## Al4As3Sb (#38), antimony-site phosphorus (P(Sb)), 1/4 substitution
SCAN+rVV10 results
remark: doubtful: it includes the strain energy of another functional's geometry
ΔE_sub: -1.2 eV

## SrNb6Sn6 (P6/mmm), neutral Sn vacancy (site 1 of 3), 26-atom cell, from the pure elements
GGA-PBEsol results
formation energy E_f: 3.9 eV

## Hf5S8Se2 (P3m1)
HSE06+D3(BJ) results
calculated largest E_g near the Fermi energy: 1.335 eV
calculated gap between the highest occupied and lowest unoccupied levels: 1.335 eV
measured: HfS1.6Se0.4 (alloy, P-3m1): band gap 1.73 eV (300 K, optical absorption edge)

## SnCaO3 (#148), tin-site scandium (Sc(Sn)), 12.5% Sc doping
GGA-PBEsol results
calculated largest E_g near the Fermi energy: 3.141 eV
calculated gap between the highest occupied and lowest unoccupied levels: 0.000 eV
measured: undoped SnCaO3 (R-3): band gap 4.4 eV (powder, optical absorption)